Computed values

4H-GaSe; GLLB-SC; hole effective mass mh* harmonically averaged over directions: 0.269 m_e; vs measured: GaSe (P63mc): hole mass 2.16 m_e (film, 1 layer, in the basal plane, room-temperature ARPES)
Ga3AlP3As (R3m), neutral Ga vacancy (site 3 of 3), 32-atom cell; PBE; average outward displacement of the defect's nearest neighbors: -0.042 Å; largest displacement magnitude among host-lattice atoms: 0.103 Å
Ge3SiO8 (C2/m), neutral Si antisite on the Ge site (site 2 of 2), 36-atom cell; r2SCAN+rVV10; calculated maximum gap around the Fermi energy: 3.127 eV; calculated electronic gap between occupied and empty levels: 3.127 eV
SiO2 (P6222); r²SCAN; me*: 0.52 m_e; vs measured: SiO2 (amorphous): electron mass 0.5 m_e (film, tunnelling effective mass, thermally grown thin oxide, Fowler-Nordheim tunnelling)
MoCo (101) surface (P4/mmm), 12.8 Å film; PBEsol; electronic density of states near the Fermi level (within about 0.2 eV): 0.975 states/eV per atom
MgAlB4 (100) surface (Immm), 7.6 Å film; PBEsol; vacuum work function: 4.72 eV
TiTaAl4 (Amm2); PBE; V/N: 16.3 Å^3/atom
WMoSe4 (Pmma), sheet, 1 layer; rev-vdW-DF2; ionization potential (IP): 5.42 eV
W2MoSi6 (001) surface (Fmmm), 20.4 Å film; PBEsol; surface formation energy: 2.56 J/m^2
Li3Sb (Fm-3m), neutral Li vacancy (next to 8 Li), 32-atom cell; HSEsol (remark: doubtful); total spin moment ms of the cell: 0.246 μ_B; largest on-site spin moment: 0.017 μ_B
BiSc3SeTe5 (Cm), freestanding sheet, 1 layer; PBE+D3(BJ); enthalpy of formation: -0.81 eV/atom
Sb4S3Se3 (Pmn21); PBE+D3(BJ); V/N: 25.0 Å^3/atom
NbReSi (10-10) surface (P-62m), 6.0 Å film; AM05; vacuum work function: 4.19 eV
WMoSO3, freestanding sheet; TPSS (remark: doubtful); ionization potential (IP): 5.20 eV
Cu2GaAlO4 (11-20) surface (P-3m1), 4.4 Å film; PBEsol; ionization potential (IP): 4.72 eV
Sn2GeSiO8 (Cmmm), neutral O monovacancy (next to 1 Ge, 1 Si and 1 Sn), 24-atom cell; HSE06@PBE; calculated maximum gap around the Fermi energy: 2.974 eV; calculated electronic gap between occupied and empty levels: 2.974 eV
ScTaAl2 (Pmn21), (100) surface, 5.7 Å film; PBEsol; surface formation energy: 1.64 J/m^2
TaW (Cmmm), Mo substituting for W, 25% Mo; r²SCAN; electronic density of states near the Fermi level (within about 0.4 eV): 0.700 states/eV per atom
In2Al5GaAs5N3 (Pm); PBEsol; V/N: 18.4 Å^3/atom
WMo2Si6 (Immm); MACE-MPA-0 (machine-learned potential); modulus of rigidity (Hill average): 184.1 GPa; Young's modulus (Voigt–Reuss–Hill average): 449.4 GPa
MgHgTe2 (11-20) surface (R3m), 9.2 Å film; HSE06@PBE; calculated Eg (direct): 1.970 eV
Ba2NaAgCu2O4 (P-1); AM05 (remark: doubtful); hole effective mass mh* harmonically averaged over directions: 1.954 m_e
PtNiSi (11-20) surface (P3m1), 7.8 Å film; PBE; vacuum work function: 4.95 eV
Zr2Nb3SiCN3 (Cm); PBEsol; enthalpy of formation: -0.94 eV/atom